Computed values

formula	space group	theory	result	experiment
Ruddlesden-Popper Ba2ZrO4	-	HSE06	second-order elastic constant C33 196.0 GPa; second-order elastic constant C44 47.90 GPa; Voigt-Reuss-Hill Poisson ratio ν_VRH 0.279; polycrystalline longitudinal sound velocity 5.702 km s⁻¹; isotropic aggregate VS 3.159 km s⁻¹; ΘD (elastic) 409.0 K	-
tetragonal Ca5In4Al	No. 123	GGA-PBEsol	second-order elastic constant C33 50.93 GPa; second-order elastic constant C44 42.38 GPa; Voigt-Reuss-Hill Poisson ratio ν_VRH 0.249	-
tetragonal Co4ZnIn3	No. 123	r²SCAN	second-order elastic constant C33 231.8 GPa; second-order elastic constant C44 99.61 GPa; Voigt-Reuss-Hill Poisson ratio ν_VRH 0.293; polycrystalline longitudinal sound velocity 5.207 km s⁻¹; isotropic aggregate VS 2.817 km s⁻¹; ΘD (elastic) 389.7 K	-
tetragonal Al5As4Sb	No. 82	HSE06	second-order elastic constant C33 109.8 GPa; second-order elastic constant C44 53.59 GPa; Voigt-Reuss-Hill Poisson ratio ν_VRH 0.256; empirically predicted hardness HV 6.311 GPa; polycrystalline longitudinal sound velocity 5.755 km s⁻¹; isotropic aggregate VS 3.297 km s⁻¹	-
tetragonal Nb3MnFe2	No. 123	GGA-PBEsol	second-order elastic constant C33 329.3 GPa; second-order elastic constant C44 61.06 GPa; Voigt-Reuss-Hill Poisson ratio ν_VRH 0.357; polycrystalline longitudinal sound velocity 6.012 km s⁻¹; isotropic aggregate VS 2.834 km s⁻¹; ΘD (elastic) 394.6 K	-
hexagonal zinc telluride	No. 181	GGA-PBEsol	second-order elastic constant C33 95.08 GPa; second-order elastic constant C44 31.83 GPa; Voigt-Reuss-Hill Poisson ratio ν_VRH 0.278; polycrystalline longitudinal sound velocity 3.853 km s⁻¹; isotropic aggregate VS 2.137 km s⁻¹; ΘD (elastic) 241.9 K	ZnTe (F-43m): Poisson's ratio 0.3 (isotropic average of measured elastic constants), longitudinal speed of sound 3.8 km/s (298 K), Debye temperature 223 K
rhombohedral MgSc2ZrO6	No. 146	GGA-PBEsol	second-order elastic constant C33 239.0 GPa; second-order elastic constant C44 78.32 GPa; Voigt-Reuss-Hill Poisson ratio ν_VRH 0.300; polycrystalline longitudinal sound velocity 7.953 km s⁻¹; isotropic aggregate VS 4.249 km s⁻¹; ΘD (elastic) 624.9 K	-
tetragonal Sr2IrPt3Al4	No. 115	HSE06	second-order elastic constant C33 146.9 GPa; second-order elastic constant C44 47.74 GPa; Voigt-Reuss-Hill Poisson ratio ν_VRH 0.324; polycrystalline longitudinal sound velocity 4.279 km s⁻¹; isotropic aggregate VS 2.182 km s⁻¹; ΘD (elastic) 271.2 K	-
WMo2NbSe8	P3m1	r²SCAN+D3(BJ)	second-order elastic constant C33 53.87 GPa; second-order elastic constant C44 14.82 GPa; Voigt-Reuss-Hill Poisson ratio ν_VRH 0.231	-
tetragonal TiMnSe8	No. 89	LDA	second-order elastic constant C33 131.7 GPa; second-order elastic constant C44 15.84 GPa; Voigt-Reuss-Hill Poisson ratio ν_VRH 0.271; polycrystalline longitudinal sound velocity 4.110 km s⁻¹; isotropic aggregate VS 2.302 km s⁻¹; ΘD (elastic) 280.2 K	-
rhombohedral RbLi2BiCl6	No. 148	GGA-PBEsol	second-order elastic constant C33 23.24 GPa; second-order elastic constant C44 5.24 GPa; Voigt-Reuss-Hill Poisson ratio ν_VRH 0.286; polycrystalline longitudinal sound velocity 2.924 km s⁻¹; isotropic aggregate VS 1.600 km s⁻¹; ΘD (elastic) 172.5 K	-
tetragonal Ti2Ir4Ni2B	No. 139	GGA-PBEsol	second-order elastic constant C33 391.0 GPa; second-order elastic constant C44 88.54 GPa; Voigt-Reuss-Hill Poisson ratio ν_VRH 0.327; polycrystalline longitudinal sound velocity 5.403 km s⁻¹; isotropic aggregate VS 2.739 km s⁻¹; ΘD (elastic) 391.5 K	-
tetragonal SrCuIn3	No. 107	GGA-PBEsol	second-order elastic constant C33 81.14 GPa; second-order elastic constant C44 29.63 GPa; Voigt-Reuss-Hill Poisson ratio ν_VRH 0.291; polycrystalline longitudinal sound velocity 3.622 km s⁻¹; isotropic aggregate VS 1.966 km s⁻¹; ΘD (elastic) 225.8 K	-
HfTaSe4	P-3m1	rVV10	second-order elastic constant C33 48.58 GPa; second-order elastic constant C44 13.48 GPa; Voigt-Reuss-Hill Poisson ratio ν_VRH 0.236	-
Nb4AlC2	R-3m	GGA-PBEsol	second-order elastic constant C33 325.4 GPa; second-order elastic constant C44 77.34 GPa; Voigt-Reuss-Hill Poisson ratio ν_VRH 0.294; polycrystalline longitudinal sound velocity 6.781 km s⁻¹; isotropic aggregate VS 3.665 km s⁻¹; ΘD (elastic) 502.5 K	-
tetragonal Mg3PtAu2	No. 123	LDA	second-order elastic constant C33 142.4 GPa; second-order elastic constant C44 79.64 GPa; Voigt-Reuss-Hill Poisson ratio ν_VRH 0.331	-